According to DFT (r2SCAN), MgYAu2Cd2 (P-3m1, #164) has an atomic volume of 21.2 Å3/atom. According to hybrid DFT (HSE06), A-lanthanum oxide (-0.75% uniaxial strain along [1-100]) has an atomic volume of 16.3 Å3/atom. In experiments on unstrained La2O3 (Ia-3), the volume is 18.62 Å³/atom (diffraction). According to SCAN+rVV10, MoPt3 (I4/mmm) has an atomic volume of 14.7 Å3/atom. At the DFT (r2SCAN) level, SrAgO2 (P4/mmm) shows an atomic volume of 14.8 Å3/atom. According to BEEF-vdW, BaAu2O4 (I41/a) (+2.4% uniaxial strain along [001]) has an atomic volume of 16.2 Å3/atom. In experiments on unstrained BaAu2O4 (I41/a), the volume is 15.14 Å³/atom (diffraction). According to DFT (PBEsol), Ti2VSi2 (P4/mbm, #127) (+0.5% uniaxial strain along [110]) has an atomic volume of 14.2 Å3/atom. According to optB86b-vdW, titanium disulfide (P42/mnm, #136) (at 6 GPa) has an atomic volume of 18.3 Å3/atom. In the lab, TiS2 (C2/m) at ambient pressure shows a volume of 39.12 Å³/atom (diffraction). According to PET-MAD-S 1.6 (machine-learned potential), CaPd2Ga3 (P6/mmm, #191) has an atomic volume of 17.8 Å3/atom.